- Cu2Ir (space group I4/mmm): PBEsol ΔEf 0.15 eV atom⁻¹
- cristobalite-type boron arsenate (space group I-4), at 9 GPa: r2SCAN V/N 10.1 Å3/atom [experiment: BAsO4 (I-4) at ambient pressure: volume 11.26 Å³/atom (diffraction)]
- vanadium metal (space group Im-3m), +1% biaxial strain in the (001) plane, other dimensions held: PET-MAD-S 1.6 (machine-learned potential) E(ε) − E(0) 2.270 meV atom⁻¹, direction-averaged in-plane stress σip (positive for tension) 2.691 GPa
- wurtzite aluminium nitride (space group P6_3mc), +1% biaxial strain in the (10-10) plane: GLLB-SC calculated band gap 6.34 eV [experiment: unstrained AlN (2H, P63mc): band gap 6.2 eV (direct)]
- Sr4SO3 (space group Pm-3m): PBEsol bulk elastic modulus 74 GPa
- KLaS2 (space group R-3m): PBEsol bulk elastic modulus 40 GPa
- tiemannite (mercury(II) selenide): Stillinger-Weber (force field) V/N 28.1 Å3/atom [experiment: volume 27.98 Å³/atom (diffraction)]
- CuAlTi2 (space group P4mm): PET-OMat-S (machine-learned potential) bulk elastic modulus 115 GPa
- L11 AgPt (space group R-3m): r2SCAN+rVV10 density of states within about 0.2 eV of the Fermi energy 0.386 states/eV per atom, Fermi-surface average of vF 8.832 10⁵ m/s
- zinc-blende GaAs (space group F-43m), +2.4% biaxial strain in the (001) plane, other dimensions held: PBE E(ε) − E(0) 11.28 meV atom⁻¹, direction-averaged in-plane stress σip (positive for tension) 3.019 GPa
- KLiTe (space group P4/nmm): PBEsol lowest optical phonon frequency at Γ (imaginary shown as negative) 67.74 cm-1, average lattice thermal conductivity at 300 K 2.273 W/mK, lattice contribution to the thermal conductivity normal to the c axis at 300 K 2.734 W/mK, κL,c(300 K) 1.353 W/mK, direction-averaged lattice contribution to the thermal conductivity at 300 K with every element isotopically pure 2.363 W/mK
- GaTi2 (space group P6_3/mmc): PET-OMat-S (machine-learned potential) V/N 16.2 Å3/atom [experiment: volume 16.15 Å³/atom (diffraction)]